Ag₅Li₄ (I4/mmm)
functional: r2SCAN
volume: 17.7 Å³/atom

Ta₂MoO₈ (Cmm2), (100) in-plane biaxial strain of +0.8%
functional: PBEsol
remark: doubtful
mean electron mass: 3.21 m_e

Nb₃Co₃Cu₄ (P3m1)
functional: PET-OMat-S (machine-learned potential)
volume: 13.9 Å³/atom

Fe2MnPd (Fm-3m)
functional: HSE06
calculated band gap: 0.00 eV

PtCoGa (C2/m)
functional: MACE-MPA-0 (machine-learned potential)
energy of formation: -0.34 eV/atom

WMo₆ (C2/m), (001)-plane biaxial strain: +1.6%, cell clamped out of plane
functional: EAM (force field)
energy relative to the unstrained cell: 15.16 meV/atom
mean in-plane stress, positive in tension: 9.323 GPa

HfZrNbSb (I4/mmm), lattice parameters set to ZrTiNbSb values
functional: HISS
calculated band gap: 0.00 eV

In₃GaSe₃S (Cm), (100) in-plane biaxial strain of -2%
functional: MACE-MPA-0+D3(BJ) (machine-learned potential)
volume: 27.2 Å³/atom

InSiTe₃, two-dimensional (2D) nanosheet, isotropic in-plane strain of +1.5%
functional: r2SCAN
ionization energy: 5.61 eV

C2H2N6O4 (P21/c), at 2 GPa
functional: r²SCAN+rVV10
remark: doubtful
hole mass (harmonic mean over directions): 4.949 m_e

B₇As₃Sb₄ (R3), (0001) in-plane biaxial strain of -3.6%
functional: HSE06
calculated band gap: 1.16 eV

InIrF₆ (R3̄)
functional: HSE06
density: 6.227 g/cm³
mean distance to the nearest neighbour: 2.019 Å
lattice constant a: 5.227 Å
lattice constant c: 14.23 Å
mean distance from the Ir site to its 6 nearest neighbours: 2.009 Å

SrCaNi8Sn4 (I422), +0.8% biaxial strain in the (110) plane
functional: r2SCAN
strain normal to the (110) plane: -1.060 %

C₁₀H₇F₂N₃O (P1̄), 2 GPa
functional: r²SCAN+D3(BJ)
volume: 8.9 Å³/atom
experiment: C10H7F2N3O (P-1) at ambient pressure: volume = 10.66 Å³/atom (294 K, diffraction)

Cs₂NbO₃F (I4mm)
functional: r2SCAN
calculated band gap: 1.96 eV

double perovskite Ba2NiMoO6 (Fm-3m)
functional: HSE06
net moment: 0.20 μB/atom

RbCrSe₂ (R3̄m)
functional: HSE06
net moment: 0.75 μB/atom

K2HgSiTe4 (I-42m), +1.5% uniaxial strain along [001]
functional: PBEsol+D3
calculated smallest direct gap: 0.944 eV

HfSSe (C2/m)
functional: r²SCAN+D3(BJ)
shortest distance from Se to its first shell of neighbours: 2.655 Å
longest distance from Se to its first shell of neighbours: 2.668 Å

Cd₂SiGeO₆ (R3)
functional: HSE06
calculated band gap: 3.77 eV

scandium pyrogermanate (C2/m), lattice parameters set to Sc₂Si₂O₇ values
functional: r2SCAN
hole mass (harmonic mean over directions): 1.674 m_e

Au4Ag3CdIn (P1)
functional: HSE06
density of states within about 0.4 eV of the Fermi level: 0.236 states/eV per atom

In3AlP2Sb2 (P3m1)
functional: PET-OMAD-S (machine-learned potential)
volume: 28.3 Å³/atom

HfRhIn₅ (P4/mmm)
functional: r2SCAN
lowest optical phonon at the zone centre (negative if imaginary): 70.97 cm⁻¹
reflectance at 589 nm: 53.73 %
refractive index at 589 nm: 3.366
extinction coefficient at 589 nm: 3.168
refractive index at 193 nm: 0.980
extinction coefficient at 193 nm: 2.441

CH7Ga3O (P-1)
functional: r²SCAN+D3(BJ)
remark: without LO-TO splitting
top optical phonon: 2184 cm-1

σ-Ta2Al (P42/mnm), -1.2% biaxial strain in the (001) plane
functional: r2SCAN
density of states within about 0.4 eV of the Fermi level: 0.563 states/eV per atom
energy relative to the unstrained cell: 5.837 meV/atom
mean in-plane stress, positive in tension: -4.693 GPa

TiW₆Al (R3̄m)
functional: r2SCAN
calculated band gap: 0.00 eV

CsSbN₂ (Fd3̄m), 1 GPa
functional: vdW-DF-C09
volume: 22.6 Å³/atom

MoAl₂SbO₈ (Cmmm)
functional: HSE06
remark: not the ground state
largest spin moment on one atom: 0.899 μB

Cu₂GaAlO₄ (P3̄m1), (0001) in-plane biaxial strain of -0.8%
functional: PBE0
calculated smallest direct gap: 4.022 eV

Co₂Ga₃ (P3̄m1), uniaxially strained by +2% along [0001]
functional: MS0
density of states within about 0.2 eV of the Fermi level: 0.825 states/eV per atom

silver bismuth telluride (R3̄m), P3̄m1 starting geometry
functional: HSE06
remark: doubtful: it includes the strain energy of another functional's geometry
energy of formation: -0.19 eV/atom